Simulation summary

1T-SnSe2 [P-3m1], +2.25% uniaxial strain along [11-20] by revPBE+D3(BJ) → volume per atom 25 Å³ per atom [measured: unstrained SnSe2 (P-3m1): volume 25.73 Å³/atom (diffraction)]
Cu2Co2Sm3P4 [P-3m1, No. 164] by PBE → volume per atom 18 Å³ per atom
LiBiO3 [R-3c] by PBEsol (remark: without LO-TO splitting) → highest Γ-point phonon frequency 621 cm⁻¹
ordered Hf0.5Ti0.5Ge [Pmma, No. 51] by PBE → ΔE_f -0.4 eV per atom
CuPt-ordered GaP0.5As0.5, +0.75% biaxial strain in the (11-20) plane by HSE06@PBE → calculated energy gap 1.7 eV [measured: unstrained GaP0.5As0.5 (alloy, F-43m): band gap 2.0 eV (300 K)]
HfGeO4 [I-4m2] by WC → electron effective mass m* 0.52 m0
ilmenite NbLiO3 by MACE-MPA-0 (machine-learned potential) → volume per atom 12 Å³ per atom [measured: volume 11.26 Å³/atom (diffraction)]
PdCoB [Ima2, No. 46] by PBEsol → theoretical density 9.745 g/cc, ⟨d_NN⟩ 2.109 Å, cell parameter a 4.444 Å, lattice constant b 5.248 Å, cell length c 5.149 Å, Pd-site bond length averaged over the 15 nearest neighbours 2.590 Å